Computed values

Crystal	Space group	Case	Theory	Remark	Result	observed
LuAgS2	I41md	-	r2SCAN	-	directionally averaged hole effective mass (harmonic mean) 0.560 m0	-
Fe₁₄CoGa	Cmmm, no. 65	-	PET-OMat-S (machine-learned potential)	-	volume per atom 12 Å³/atom	-
wolframite-type NiMoO4	P2/c	-3% biaxial strain in the (001) plane	HLE17	-	largest local magnetic moment (spin contribution) 1.587 μ_B	unstrained NiMoO4 (C2/m): ordered moment = 1.62 μB (for Ni, 1.5 K, neutron powder diffraction)
SrMg₂Zn₂	I4/mmm, no. 139	-	PBEsol	-	lowest zone-centre optic mode frequency (negative when imaginary) 97.91 cm^-1	-
Ta₂W₆NbCo	Amm2, no. 38	-	HSE06	-	total magnetic moment per atom 0.2 Bohr magnetons per atom	-
Rb₂PdS₂	Cmc2₁, no. 36	-	vdW-DF-C09	doubtful	directionally averaged hole effective mass (harmonic mean) 1.664 m0	-
LaY₂O₄	Cmcm, no. 63	(001) in-plane biaxial strain of +1.5%, no out-of-plane cell relaxation	PBEsol	-	total energy per atom referenced to zero strain 7.179 meV per atom; mean in-plane stress σ∥ (positive = tensile) 5.135 GPa	-
In₅AsAlP₇	R3m, no. 160	-3% equibiaxial strain in (0001)	GFN1-xTB (tight binding)	-	volume per atom 24 Å³/atom	-
PbCd₃Se₂S₂	P1, no. 1	ordered P1 structure with 50% unlike-atom pairs	r2SCAN	doubtful: it includes the strain energy of another functional's geometry	formation energy from the elements -0.7 eV/atom	-
Zr2SnSSe5	P3m1	-	r2SCAN+D3(BJ)	-	mass density 5.307 g cm⁻³; mean nearest-neighbour (NN) spacing 2.667 Å; unit-cell edge length a 3.778 Å; mean Zr-site bond distance (CN = 6) 2.663 Å	-
HfFeRhIn	F-43m, no. 216	fixed HfFeRhAl cell	SCAN	-	total magnetic moment per atom 0.0 Bohr magnetons per atom	-
MgSn₅Se₆	C2/m, no. 12	strained +3.6% in shear between [100] and [010]	PBEsol	-	total energy per atom referenced to zero strain 3.145 meV per atom; shearing stress (τ) 1.091 GPa	-